First-principles data

Sn4Na2O9 (#165) | r²SCAN | K_0 133 GPa
Ga5Y3O12 garnet | r2SCANh | calculated E_gap 5.2 eV; vs experimental value: optical gap = 5.5 eV (295 K, absorption onset)
Ca2PbSi3O9 (P-1) | HSE06 | calculated min. direct gap 5.78 eV | calculated band gap with SOC 5.44 eV
Pd13Fe3 (#38) | r²SCAN | V/N 15 Å^3/atom
CrFeY2O6 (#14), temperature: 300 | Boltzmann equation in r2SCAN (remark: without scattering by spins) | r2SCAN BTE lattice thermal conductivity at 300 K, averaged over x, y and z 6.56 W m⁻¹ K⁻¹ | lattice thermal conductivity along the least conductive direction at 300 K (BTE, r2SCAN) 6.18 W m⁻¹ K⁻¹ | ratio of largest to smallest principal lattice thermal conductivity at 300 K from the phonon Boltzmann equation at the r²SCAN level 1.10
wurtz-stannite CdCu2SiSe4 | r2SCAN+rVV10 | phonon thermal conductivity κ_ph in the direction where it is highest, from the Boltzmann equation with r2SCAN at 300 K 3.13 W m⁻¹ K⁻¹
BaAu2SiSe4 (C2221), (010) surface | r2SCAN+rVV10 | γ_surf 0.5 J m-2
AlCu2Se3 (#9) | HSE06 | calculated E_gap 0.0 eV
In3ZnZr2 (#119) | r2SCAN+rVV10 | K_0 99 GPa
CsKB2H8 (#166) | AMSET without the carriers' screening of phonons (r2SCAN's bands fitted to HSE06's, with spin-orbit coupling) | μ_e (AMSET, 600 K) 4 cm² V⁻¹ s⁻¹ | maximum n-type power factor at 600 K (AMSET) 3.7 μW/(cm K²) | AMSET thermopower at n = 10¹⁹ cm⁻³ and T = 600 K -430 μV/K | peak n-type ZT at 600 K with an assumed lattice thermal conductivity 0.19 | AMSET electron mobility along the second-best axis at 600 K 4 cm² V⁻¹ s⁻¹ | 1/τ_POP (electrons, pure crystal, 600 K) 736.9 per ps
Ni3Si4 (#166) | r²SCAN | shear elastic modulus 69 GPa | Young's modulus 183 GPa
spinel Ni2GeO4 | HSE06 | highest Γ-point phonon frequency without LO–TO splitting (HSE06) 770 1/cm | maximum IR mode intensity calculated with HSE06 1918 km/mol per formula unit | total IR intensity per unit volume (HSE06) 56.20 km/mol per Å³ | HSE06-calculated ratio of the strongest infrared line's strength to the summed strength of all lines 49 % | wavenumber of the most intense infrared band calculated with HSE06 663 1/cm